First-principles data

Experiment gives KO3Br (R3m) a volume of 16.95 Å³/atom (diffraction). We ran DFT-PBEsol on KO3Br [R3m, rhombohedral] and found that its mean atomic volume is 16.8 Å^3/atom. We ran PBE+D3 on Al_Ge in Si2GeO6 [C2, monoclinic] (1 of 4 replaced) (remark: doubtful: it includes the strain energy of another functional's geometry) and found that its substitutional energy is -1.49 eV. We ran SevenNet-l3i5 (machine-learned potential) on Rb3NaO12 [I-42m] and found that its K0 is 15 GPa. We ran DFT-PBE on a neutral N vacancy (site 2 of 2) in beta-Si3N4 [P63/m] (28-atom cell) and found that its mean outward displacement of first-shell atoms from the defect site is -0.096 Å and its greatest distance moved by any host atom is 0.188 Å. When a (110) slab of Sn4Pb2Se3Te3 [P2/m, monoclinic] (d_slab = 7.6 Å) is calculated with DFT (r2SCAN), the VBM depth below vacuum is 4.98 eV. When Zn2Cd4SSe5 [P3m1, trigonal] is calculated with HSE06@PBE, the theoretical largest spacing between adjacent energy levels near the Fermi level is 1.504 eV and the theoretical HOMO-LUMO gap is 1.504 eV. We ran DFT (LDA) on TiCs2BrICl4 [I4mm, tetragonal] and found that its mean atomic volume is 29.2 Å^3/atom. Measurements on ZnO (P63mc) find a volume of 11.80 Å³/atom (diffraction). We ran PBEsol+D3 on B3 zinc oxide and found that its mean atomic volume is 11.7 Å^3/atom. As measured, Al2O3 (phase not stated) has a mean surface energy of 0.905 J/m² (face). We ran rigid-ion Morse (force field) on a (11-20) slab of alumina [R3m, rhombohedral] (d_slab = 6.0 Å) and found that its surface energy γ is 2.31 J m⁻². When the (010) surface of SiO2 [Pna21] (14.3 Å film) is calculated with DFT-PBE, the average nearest-neighbor distance is 1.608 Å, the geometric slab thickness excluding atomic radii is 13.30 Å and the minimum nearest-neighbour distance is 1.524 Å. We ran rev-vdW-DF2 on neutral Mn_P in NiMnP2S6 [C2, monoclinic] (30-atom supercell) and found that its total spin moment per cell is 11 μB and its largest on-site spin moment is 3.925 μB. We ran DFT-PBEsol on a (11-20) slab of VTiZrN3 [P3m1, trigonal] (d_slab = 4.6 Å) and found that its average nearest-neighbor distance is 2.024 Å, its geometric slab thickness excluding atomic radii is 3.073 Å and its minimum nearest-neighbour distance is 1.952 Å.